Computed values

With HSE12+SOC, we obtain for CrNb5 in Cmmm an electronic density of states near the Fermi level (within about 0.2 eV) of 0.865 states/eV per atom.
Calculations on ordered Al0.25In0.5Ga0.25OF in Cm with hybrid DFT (HSE06) (remark: doubtful) yield a hole eff. mass (directional harmonic avg.) of 6.322 mₑ.
With DFT (PBEsol), we obtain for NaLiSrBr4 in Cm (remark: doubtful) a hole eff. mass (directional harmonic avg.) of 1.713 mₑ.
Calculations on CaSrGe in F-43m with PET-OMat-S (machine-learned potential) yield a formation enthalpy of -0.55 eV/atom.
Calculations on InI in Cmcm with MS2 yield a theoretical Eg^dir of 1.444 eV.
With SevenNet-0 (machine-learned potential), we obtain for RbKZn2P2 in P-3m1 a formation enthalpy of -0.47 eV/atom.
In the lab, CuAlS2 (I-42d) at ambient pressure shows a band gap of 3.49 eV (300 K, optical). With SCAN+rVV10, we obtain for chalcopyrite CuAlS2 in I-42d (at 8 GPa) a theoretical band-gap energy of 2.17 eV.
Calculations on CuCNSe in P63mc with DFT (r2SCAN) (remark: without LO-TO splitting) yield a maximum zone-center phonon frequency (no LO-TO splitting) of 2223 cm-1.
Calculations on Sn2Mn2Y in I4/mmm with PBEsol+DMFT (remark: not the ground state) yield a largest lasting magnetic moment of any d shell in the paramagnetic regime of 3.558 μ_B and a maximum instantaneous local moment of a d shell of 3.694 μ_B.
Calculations on CsNaPdO2 in C2/m with DFT (r2SCAN) (remark: without LO-TO splitting) yield a maximum zone-center phonon frequency (no LO-TO splitting) of 559 cm-1.
With r²SCAN+D3(BJ), we obtain for ordered Zr0.5Ti0.5Te2 in P2/m (-1.2% biaxial strain in the (100) plane) a lowest optical phonon frequency at Γ (imaginary shown as negative) of 74.61 cm-1.
With MACE-MPA-0 (machine-learned potential), we obtain for MnMo2Re in F-43m (remark: not the ground state) a cell volume per atom of 14.7 Å³ per atom.
Calculations on Sn5Si3 in P-43m with PET-OMat-S (machine-learned potential) yield a Hill-averaged shear modulus GH of 30.51 GPa, an E_VRH of 74.99 GPa, an elastic constant C11 of 75.50 GPa, an elastic constant C12 of 31.41 GPa, an elastic constant C44 of 37.94 GPa and a ν_VRH of 0.229.
With DFT (r2SCAN), we obtain for Au2SiS3 in Cc a cell volume per atom of 22.2 Å³ per atom.
Calculations on Pb2SnCa3Te6 in C2/m with DFT (r2SCAN) yield a hole eff. mass (directional harmonic avg.) of 0.117 mₑ and a ΔE_mix vs. P4/mmm CaSnTe2 and P4/mmm CaPbTe2 of 0.581 meV atom⁻¹.
With PET-OMAD-S (machine-learned potential), we obtain for L10 AlTi a lowest optical phonon frequency at Γ (imaginary shown as negative) of 267.9 cm-1.
With hybrid DFT (HSE06), we obtain for AgZnCo4Zr4 in C2/m a formation enthalpy of 0.02 eV/atom.
With HISS, we obtain for Au4MnHf in C2/m (+3% shear strain between [010] and [100]) an electronic density of states near the Fermi level (within about 0.2 eV) of 0.255 states/eV per atom, a spin polarisation of the electronic states near the Fermi level of 14.33 %, a largest single-site spin moment (m_max) of 4.609 μ_B, an energy relative to the unstrained structure of 3.972 meV atom⁻¹ and a shear component of the stress tensor of 2.380 GPa.
With SevenNet-l3i5+D3(BJ) (machine-learned potential), we obtain for SrZnO2 in Cmcm a formation enthalpy of -2.16 eV/atom.
With WC, we obtain for alpha′-InAg3 in Pm-3m an electronic density of states near the Fermi level (within about 0.2 eV) of 0.307 states/eV per atom and an average Fermi velocity of 11.97 10⁵ m/s.
Calculations on Al2PtNb in P4/mmm (+0.75% uniaxial strain along [001]) with HISS (remark: without LO-TO splitting) yield a maximum zone-center phonon frequency (no LO-TO splitting) of 350 cm-1.
Calculations on RuCa2N2 in I4/mmm with DFT (PBEsol) yield an electronic density of states near the Fermi level (within about 0.2 eV) of 0.562 states/eV per atom, an intraband plasma frequency ωp (isotropic average) of 3.140 eV, a bare in-plane plasma frequency ωp,ab of 3.138 eV, a bare c-axis plasma frequency ωp,c of 3.144 eV, a ⟨ρλ⟩ (orientational average) of 17.39 10⁻¹⁶ Ω m² and a bulk resistivity × MFP, basal plane of 18.52 10⁻¹⁶ Ω m².
Calculations on AlAu2Cd in P4/mmm with SCAN+rVV10 yield a cell volume per atom of 16.8 Å³ per atom.
Calculations on GaPbIO6 in P312 with DFT (r2SCAN) yield a total (electronic + ionic) dielectric constant of 17.0.